| crystal | space group | case | method | theoretical E$_g$ (direct) [eV] | measured |
|---|---|---|---|---|---|
| Ga2AlP2As | P3m1 | at 2 GPa | SCAN | 2.018 | - |
| trigonal HgZn$_3$S$_3$Se | No. 156 | +3% uniaxial strain along [1-100] | HSE06 | 1.908 | - |
| InGaScAlO6 | Cm | - | HSE06 | 4.381 | - |
| wurtzite ZnS | No. 186 | - | PBE0@PBE | 3.956 | band gap 3.91 eV (2H, 2 K, gap at Gamma) |
| wurtzite SiGe | P63mc | -4.5% uniaxial strain along [11-20] | mBJ | 0.845 | - |
| Cd5SeTe4 | R3m | - | PBE+D3 | 0.482 | Cd5SeTe4 (alloy, F-43m): band gap 1.43 eV (photoluminescence) |
| Ca2SbPO6 | Fm-3m | - | PBE0@PBE | 5.081 | - |
| cinnabar-type HgSe | No. 154 | on the lattice of HgS | GW (G0W0 from PBE) | 0.977 | unstrained HgSe (F-43m): band gap 0.0 eV (zero-gap material) |
| alpha-Ga$_2$O$_3$ | - | +1.6% biaxial strain in the (0001) plane, other dimensions held | PBEsol | 2.555 | unstrained Ga2O3 (α (corundum), R-3c): smallest direct gap 5.3 eV |
| HfSn3Se6S2 | - | sheet | PBEsol | 0.252 | - |
| hexagonal B$_4$N$_3$As | No. 187 | on the lattice of B4N3P | rev-vdW-DF2 | 0.488 | - |
| PbSe | - | atomically thin sheet | HSEsol | 1.768 | - |
| trigonal Al$_3$As$_2$Sb | No. 156 | on the lattice of Ga3As2Sb | r²SCAN | 1.274 | - |
| monoclinic HfGe$_2$Si$_3$N$_8$ | No. 5 | - | PBE0@PBE | 4.188 | - |
| rhombohedral Cs$_2$LiScCl$_6$ | No. 166 | - | HSE06 | 5.431 | - |
| monoclinic SnGe$_3$Se$_3$Te | No. 6 | - | HSE06 | 1.097 | - |